DFT results

[PBEsol] iron(III) niobate (F222): largest local spin magnetic moment μ_spin = 3.672 μ_B
[PBE] Ge3Si3N8 (R3), neutral Ge vacancy, 28-atom cell (remark: doubtful): largest local spin magnetic moment μ_spin = 0.508 μ_B
[PBEsol] willemite-II silicon nitride (I-43d), carbon substituting for nitrogen, on 1 of 16 sublattice sites: largest local spin magnetic moment μ_spin = 0.337 μ_B
[PBEsol] RuNbO4 (Cmmm) (remark: doubtful): largest local spin magnetic moment μ_spin = 0.086 μ_B
[HSEsol] chromium(III) oxychloride (Pmmn): largest local spin magnetic moment μ_spin = 2.464 μ_B
[RPBE] M'-YTaO4 (P2/c), neutral Li interstitial, 24-atom cell: largest local spin magnetic moment μ_spin = 0.264 μ_B
[PBE+U] MgCoF4 (Cmmm), (010) surface, 6.6 Å film: largest local spin magnetic moment μ_spin = 2.810 μ_B
[r²SCAN] Cr2I2ClBr3, 2D sheet: largest local spin magnetic moment μ_spin = 3.092 μ_B
[PBE] AgCrTe2 (R3m): largest local spin magnetic moment μ_spin = 3.040 μ_B
[PBEsol] α-cristobalite silica, gallium substituting for silicon, on 1 of 8 sublattice sites: largest local spin magnetic moment μ_spin = 0.120 μ_B
[PBEsol+U] CaCoSi2O6 (C2/c): largest local spin magnetic moment μ_spin = 2.687 μ_B [experimental value: ordered moment = 3.3 μB (for Co, neutron powder diffraction)]
[PBEsol] AgCrSeTe (R3m), (11-20) surface, 7.5 Å film: largest local spin magnetic moment μ_spin = 3.376 μ_B
[HSEsol] V3CrO8 (Cmmm): largest local spin magnetic moment μ_spin = 2.291 μ_B
[MS2] ordered Ga0.5Al0.5As (P1), neutral vacancy on the aluminum sublattice (site 3 of 3), periodic cell with 24 atoms: largest local spin magnetic moment μ_spin = 0.145 μ_B
[r²SCAN] Ta2O5 (Cmmm), Mo substituting for Ta, 1 in 8 (remark: doubtful: differences from other cells or methods may come from unequal k-meshes, smearings or other settings): largest local spin magnetic moment μ_spin = 0.420 μ_B
[PBE] Heusler VCo2Si (110), slab thickness = 6.0 Å: largest local spin magnetic moment μ_spin = 0.403 μ_B
[TPSS] ordered Mg0.5Zn0.5F2 (Cmmm), neutral vacancy on the magnesium sublattice, 24-atom supercell at -2% (001) epitaxial strain, {001} in tetragonal indexing: largest local spin magnetic moment μ_spin = 0.257 μ_B
[PBEsol] NaLiMn2O4 (Pmm2): largest local spin magnetic moment μ_spin = 3.600 μ_B
[PBE] KVH3 (Pm-3m): largest local spin magnetic moment μ_spin = 2.581 μ_B
[HSE06] α-MnTe (P63/mmc), (11-20) surface, 8.4 Å film (remark: not the ground state): largest local spin magnetic moment μ_spin = 4.486 μ_B
[r²SCAN] Li3Fe3TeO8 (R-3m): largest local spin magnetic moment μ_spin = 3.835 μ_B
[PBEsol] O3-type sodium chromium disulfide: largest local spin magnetic moment μ_spin = 2.682 μ_B [experimental value: ordered moment = 2.48 μB (for Cr, powder neutron diffraction)]
[r2SCAN+rVV10] CdCl2-type CoCl2 (R-3m), sheet, 2 layers: largest local spin magnetic moment μ_spin = 2.603 μ_B
[PBE+D3(BJ)] TiSn2Se6 (P-3m1), indium substituting for tin, doped with 12.5% indium: largest local spin magnetic moment μ_spin = 0.074 μ_B